DFT results

* SrH3F5 [Cmce]: DFT (r2SCAN) formation energy -2.54 eV per atom
* RbLaW2O8 (rubidium lanthanum tungstate) [I-4], temperature: 300: Boltzmann equation in PET-MAD, on a structure that the potential relaxed and DFT didn't share of the lattice thermal conductivity that is tunnelling between modes at 300 K by the Boltzmann equation in a learned potential 14 %, share of the heat-carrying phonons' scattering that is by four-phonon collisions at 300 K by the Boltzmann equation in a learned potential 8 %, free path beyond which half of the heat is carried at 300 K by the Boltzmann equation in a learned potential 13.3 nm
* beta-gallium selenide: DFT (r2SCAN) density-of-states mass of the electrons 0.18 mₑ, electron mass in the lightest direction 0.18 mₑ, electron mass in the heaviest direction 0.18 mₑ, electrons' distance to the next band at their edge 0.93 eV, density-of-states mass of the holes 0.65 mₑ, hole mass in the lightest direction 0.14 mₑ; vs expt.: electron mass 1.6 m_e (hexagonal, along c), hole mass 0.8 m_e (hexagonal, in the basal plane)
* NiPt3Be2 [Cmcm]: DFT (r2SCAN) volume 12.0 Å³ per atom
* Rh2SrP2 [I4/mmm]: DFT (r2SCAN) phonon-limited resistivity at 300 K along the best direction in r2SCAN 35.23 μΩ cm
* cubic barium yttrium tantalate: hybrid DFT (HSE06) theoretical band gap 4.98 eV; vs expt.: band gap 4.6 eV (powder, diffuse reflectance)
* Li5La3 [P4/mmm]: PBEsol with the coupling to phonons Sommerfeld coefficient γ 27.16 mJ/(mol K²)
* CaPd2Sn2 [P-4m2], wavelength: 633, thickness: 10: DFT (PBEsol) least plasma energy over polarisations 3.89 eV, reflectance at 633 nm 72 %, plasmonic quality −ε1/ε2 at 633 nm 1.37, lightness L* 84, redness a* -3, yellowness b* 26
* MoTi2Li [Fm-3m]: DFT (r2SCAN) density 5.34 g/cm³, energy above competing phases 204 meV/atom, cohesive energy 4.01 eV/atom, states at Fermi level 0.70 per eV per atom
* Cd2CuLuSe4 [R3m]: r2SCAN's bands fitted to HSE06's (with spin-orbit coupling) band gap of the bands used, in HSE06 with spin-orbit coupling 1.50 eV
* InCdRh2 [R-3m]: DFT (r2SCAN) density 11.02 g/cm³, energy above competing phases 5 meV/atom, cohesive energy 3.97 eV/atom, states at Fermi level 0.36 per eV per atom
* AgRhS2 [R3m]: DFT (r2SCAN) cooling rate of a hot electron by polar phonons 0.166 eV/ps, mass of a hot electron 0.339 mₑ, difference 1/ε∞ − 1/ε0 behind the cooling 0.0328
* Be2CoSi [I4/mmm]: linear response in r2SCAN electron-phonon coupling λ in r2SCAN 0.81
* SrLiAs [Pnma]: DFT (r2SCAN) hole mass in the heaviest direction 0.99 mₑ, holes' distance to the next band at their edge 0.11 eV, electrons' least distance to the next band, among the states near their edge 0.42 eV, holes' least distance to the next band, among the states near their edge 0.04 eV, mean mass of the heavier carrier in r2SCAN 0.50 mₑ
* CaNiCuP2 [I-4m2]: DFT (r2SCAN) phonon-limited resistivity at 300 K along the best direction 11.62 μΩ cm, ratio of the highest to the lowest resistivity by direction 1.28, phonon-limited resistivity at 77 K by Ziman's formula in r2SCAN 1.82 μΩ cm, rise of the phonon-limited resistivity with temperature at 300 K in r2SCAN 0.381 % per K, Drude lifetime of the electrons at 300 K in r2SCAN 19.4 fs, plasma energy in r2SCAN 4.30 eV
* GaMn3C [Pm-3m]: DFT (r2SCAN) root-mean-square Fermi velocity 2.39 10⁵ m/s
* CuIrB [Fddd]: a learned potential, on a structure that the potential relaxed and DFT didn't volume by a learned potential, on a structure that it relaxed and DFT didn't 11.89 Å³ per atom, formation energy by a learned potential, on a structure that it relaxed and DFT didn't -0.082 eV per atom, energy above rivals by a learned potential, on a structure that it relaxed and DFT didn't 68 meV per atom; vs expt.: CuIrB (Fdd2): volume 11.74 Å³/atom (diffraction)
* ZrHfN [Cmmm]: DFT (r2SCAN) volume 15.7 Å³ per atom
* TlPbCl3 (thallium lead trichloride) [Cmcm]: r2SCAN+rVV10 lowest optical vibration at Γ 23 cm⁻¹, highest vibration at Γ, with the longitudinal shift 233 cm⁻¹, mean frequency of the polar vibrations 68 cm⁻¹
* Mg2SnGeP4 [I-4]: DFT (r2SCAN) volume 23.5 Å³ per atom
* KNaI2O6 [Pc]: DFT (r2SCAN) (remark: without LO-TO splitting) highest zone-center phonon 804 cm⁻¹
* Li2PdPt [P-6m2]: DFT (r2SCAN) width of the hyperbolic range of photon energy 1.52 eV, chroma C* 2, lightness L* 80, redness a* 0.00, yellowness b* 2, least plasma energy over polarisations 3.30 eV
* Re2B3 [R-3m]: DFT (r2SCAN) formation energy -0.28 eV per atom
* Lu2GeI2 [R-3m]: vdW-DF3-opt2 density 7.41 g/cm³, energy above competing phases -51 meV/atom